First-principles data

Tl₂ZnF₄ in I4/mmm, +1% (001) biaxial strain / HSE / calculated band gap: 4.95 eV
GaAl₃SbPAs₂ in Amm2 / HSE / calculated band gap: 1.30 eV
C₈H₂₆Al₂N₄ in P1̄, +2% (001) biaxial strain / HSE06+D3 / calculated band gap: 5.03 eV
ordered Mg₀.₅Zn₀.₅S in P4̄m2, +1.5% (001) biaxial strain / DD-r²SCANH / calculated band gap: 4.42 eV
Ti3Ni2Al in P4/mmm / LDA (VWN) / calculated band gap: 0.00 eV
1T-NbSe₂, +1.2% uniaxial deformation along [112̄0] / optB88-vdW / calculated band gap: 0.00 eV [lab value: unstrained NbSe2 (trigonal prismatic polymorph): band gap 0 eV (a metal, no gap)]
TiPt₂S₃Se₃ in P3m1, cell parameters taken from ZrPt₂S₃Se₃ / r²SCAN+D3(BJ) / calculated band gap: 0.29 eV
Eu₂Pt₆Si in C2/m / HSE / calculated band gap: 0.00 eV
SrRuO₃ in Imma / HSE / calculated band gap: 0.00 eV [lab value: SrRuO3 (Pnma): band gap 0 eV (a metal, no gap)]
Ca₂Li₂STeF₂ in P4mm / GGA-PBEsol / calculated band gap: 1.83 eV
C₄Cl₄S₃ in P1̄ / r²SCAN+D3(BJ) / calculated band gap: 1.98 eV
Sr2Pd4As3Pb in P-4m2, -1.5% biaxial strain in the (110) plane / MS-B86bl / calculated band gap: 0.00 eV